crystal  space group  case  method  remark  result  experiment
B1 scandium nitride  -  -  MS2  -  volume 11 Å³ per atom  volume 10.94 Å³/atom (diffraction)
tetragonal WSi2  I4/mmm  -0.5% biaxial strain in the (100) plane  MACE-MPA-0 (machine-learned potential)  without LO-TO splitting  top optical phonon 414 cm⁻¹  WSi2 (I4/mmm): highest zone-centre phonon 450 cm⁻¹ (film, Raman scattering)
SnGeSb4Se8  Cm  -3% biaxial strain in the (010) plane  optB88-vdW  -  calculated band gap 0.0 eV  -
LaYGa2O6  I-42m  -  PBEsol  -  volume 11 Å³ per atom  -